{"formula": "Fe2GaTi3", "sg": "P4/mmm", "xc": "r2SCAN meta-GGA", "volume [A^3/atom]": 14.2}
{"formula": "TaTi3", "sg": "Cmcm", "xc": "r2SCAN meta-GGA", "volume [A^3/atom]": 17.5}
{"formula": "GaPd14Rh", "sg": "Amm2", "xc": "r2SCAN meta-GGA", "volume [A^3/atom]": 14.8}
{"formula": "Mg5Pd6Sb", "sg": "Cmmm", "xc": "r2SCAN meta-GGA", "volume [A^3/atom]": 16.2}
{"formula": "I4Nb4OTe9", "sg": "C2/c", "xc": "r2SCAN+rVV10", "volume [A^3/atom]": 32.6}
{"formula": "PdTi3Zn2", "sg": "Pmmm", "xc": "r2SCAN meta-GGA", "volume [A^3/atom]": 15.4}
{"formula": "L21 Cu2GaSc", "xc": "r2SCAN meta-GGA", "volume [A^3/atom]": 14.4, "measured": "volume = 14.59 Å³/atom (diffraction)"}
{"formula": "Al9Ni3Sc", "sg": "R32", "xc": "r2SCAN meta-GGA", "volume [A^3/atom]": 15.4}